{"formula": "monoclinic AgGaSO", "sg": "Pc", "case": "P1 ordering, 50% unlike pairs", "xc": "GGA-PBEsol", "strong optical absorption onset E_onset at 10 μm⁻¹ [eV]": 2.370, "reflectivity R(λ = 589 nm) [%]": 23.80, "n at 589 nm": 2.876, "n at 193 nm": 2.179, "Im(ñ) at 193 nm": 1.444}
{"formula": "rhombohedral TaMo3O8 (tantalum molybdenum oxide)", "sg": "R-3", "xc": "GGA-PBEsol", "lowest zone-centre optic mode frequency (negative when imaginary) [cm-1]": -42.51}
{"formula": "orthorhombic Fe3GaN (iron gallium nitride)", "sg": "Cmcm", "case": "biaxially strained by +1.5% in the (001) plane", "xc": "PET-OMat-S (machine-learned potential)", "average volume per atom [Å³ per atom]": 10.9}
{"formula": "Ca2Nb2SnGe", "sg": "Cmcm", "case": "+1% uniaxial strain along [010]", "xc": "HSE", "theoretical bandgap energy [eV]": 0.00}
{"formula": "TaWAl6", "sg": "C2/m", "xc": "rev-vdW-DF2", "DOS within ~0.2 eV of EF [states/eV per atom]": 0.408}
{"formula": "LaAu6Si2", "sg": "P4/mmm", "xc": "HSE", "formation enthalpy [eV/atom]": -0.40}
{"formula": "orthorhombic Ag-Pd compound Ag3Pd5", "sg": "Imm2", "xc": "MACE-MPA-0 (machine-learned potential)", "average volume per atom [Å³ per atom]": 16.4}
{"formula": "trigonal Hg3Mg5S7Se", "sg": "P3m1", "case": "biaxially strained by -2% in the (0001) plane", "xc": "GGA-PBEsol", "direction-averaged hole mass mh (harmonic mean) [m_0]": 0.388, "E(ε) − E(0) [meV/atom]": 5.662, "average in-plane stress (σxx + σyy)/2 (tensile > 0) [GPa]": -1.858}
{"formula": "monoclinic Fe-Ni compound Fe7Ni3", "sg": "C2/m", "case": "+2% axial strain in the [001] direction", "xc": "HSE", "theoretical bandgap energy [eV]": 0.00}
{"formula": "MgCd2Te3", "sg": "Cm", "case": "on the lattice of MgZn2Te3", "xc": "r²SCAN", "elastic Debye temperature θD [K]": 139.5}
{"formula": "RbKCdO2", "sg": "I4mm", "case": "+1.5% biaxial strain in the (001) plane", "xc": "r²SCAN", "direction-averaged hole mass mh (harmonic mean) [m_0]": 2.219, "median ħω of optical transitions [eV]": 5.923, "E(ε) − E(0) [meV/atom]": 1.125, "average in-plane stress (σxx + σyy)/2 (tensile > 0) [GPa]": 0.627}
{"formula": "monoclinic Pd-Au compound PdAu2", "sg": "C2/m", "case": "-3.6% axial strain in the [010] direction", "xc": "TPSS", "DOS within ~0.2 eV of EF [states/eV per atom]": 0.363}
{"formula": "tetragonal Pb4HgTe5 (lead mercury telluride)", "sg": "I4/mmm", "xc": "vdW-DF-C09", "remark": "doubtful: the average over energy may be far from the value at the Fermi level itself, and can even change the other way", "DOS within ~0.2 eV of EF [states/eV per atom]": 0.159}
{"formula": "monoclinic C13H6Cl2N3O2", "sg": "P21/c", "case": "-4.5% biaxial strain parallel to (001), zero out-of-plane strain", "xc": "HSE06+D3", "⟨dNN⟩ [Å]": 1.205, "shortest N–X distance (X in the first shell) [Å]": 1.039, "longest N–X distance (X = first-shell neighbor) [Å]": 1.156}
{"formula": "Mg3BN3", "sg": "P4/mmm", "case": "+1.5% uniaxial strain along [001]", "xc": "r²SCAN", "average volume per atom [Å³ per atom]": 10.7, "lab value": "unstrained Mg3BN3 (P63/mmc): volume 12.46 Å³/atom (diffraction)"}
{"formula": "monoclinic Lu6Se5 (lutetium selenide)", "sg": "C2/m", "case": "biaxially strained by +1.6% in the (001) plane", "xc": "r²SCAN", "unit-cell edge length a [Å]": 6.915, "b-axis lattice constant [Å]": 11.96, "unit-cell parameter c [Å]": 6.710, "mass density [g/cm^3]": 9.238, "⟨dNN⟩ [Å]": 2.800, "shortest Lu–X distance (X in the first shell) [Å]": 2.798}
{"formula": "scheelite zirconium orthogermanate", "case": "applied [100]–[001] shear of +6.75%", "xc": "mBJ", "theoretical lowest direct bandgap [eV]": 5.321}
{"formula": "orthorhombic Pt-Pd-Cu compound PtPd4Cu3", "sg": "Pmmm", "xc": "HSE", "average volume per atom [Å³ per atom]": 14.0}
{"formula": "Ta4NbMo5", "sg": "P4/mmm", "case": "+0.75% shear strain between [100] and [001]", "xc": "r²SCAN", "DOS within ~0.2 eV of EF [states/eV per atom]": 0.651, "E(ε) − E(0) [meV/atom]": 0.087, "shear stress component [GPa]": 0.331}
{"formula": "orthorhombic AgNa4Cl5 (silver sodium chloride)", "sg": "Immm", "case": "in the unit cell of KNa4Cl5", "xc": "DFT-LDA", "theoretical lowest direct bandgap [eV]": 2.679}
{"formula": "orthorhombic MgIr2Ge2 (magnesium iridium germanide)", "sg": "Pmmn", "xc": "HSE", "DOS within ~0.2 eV of EF [states/eV per atom]": 0.241}
{"formula": "TiMoCo6", "sg": "P-6m2", "case": "at 16 GPa", "xc": "LAK", "theoretical bandgap energy [eV]": 0.00}
{"formula": "tetragonal CsRbK2Sr4Bi4", "sg": "I4mm", "case": "biaxially strained by +1.6% in the (001) plane", "xc": "r²SCAN", "electron effective mass m* [m_0]": 0.19}
{"formula": "rhombohedral MgFe2TaO6 (magnesium iron tantalum oxide)", "sg": "R3", "xc": "GGA-PBEsol", "remark": "not the ground state", "theoretical bandgap energy [eV]": 0.00}